{"compound": "Rb2Sn2O3 (rubidium tin oxide)", "space_group": "R-3m", "method": "PBE", "crystal density [g/cc]": 4.398, "average nearest-neighbor distance [Å]": 2.380, "a [Å]": 6.238, "unit cell dimension c [Å]": 15.34, "average distance from the Rb site to its 6 nearest neighbors [Å]": 3.123, "observed": "a = 6.086, c = 15.101 Å (diffraction)"}
{"compound": "Si5Ge2Sn3", "space_group": "Cm", "method": "PBEsol", "theoretical VBM–CBM gap [eV]": 0.00}